Computed values

We ran optB88-vdW on Hf2VTe6 in C2/m and found that its average volume per atom is 30.6 A^3/atom.

When Al3Ga3S6TeSe2 in #8 (ε_biax = +1% in the (001) plane) is calculated with HSE06, the average volume per atom is 24.1 A^3/atom.

We ran MACE-MPA-0 (machine-learned potential) on Zr3TiN in #221 and found that its average volume per atom is 18.2 A^3/atom.

When ScHfGa4 in #216 is calculated with AM05, the average volume per atom is 16.6 A^3/atom.

When HfSnPtSe6 in R3 (at 1 GPa) is calculated with PET-OMat-S+D3(BJ) (machine-learned potential), the average volume per atom is 23.1 A^3/atom.

We ran HSE06 on Ag4Cd2SiGeS8 in #6 and found that its average volume per atom is 22.9 A^3/atom.

When NpSb in #123 is calculated with GGA-PBEsol, the average volume per atom is 24.1 A^3/atom. Experimentally, NpSb (Fm-3m) has a volume of 30.58 Å³/atom (diffraction).

When C7H7IO4 in #2 is calculated with SevenNet-0+D3(BJ) (machine-learned potential) (remark: doubtful: it relaxed to a cell whose proportions differ from the given one's by over 8%), the average volume per atom is 11.7 A^3/atom.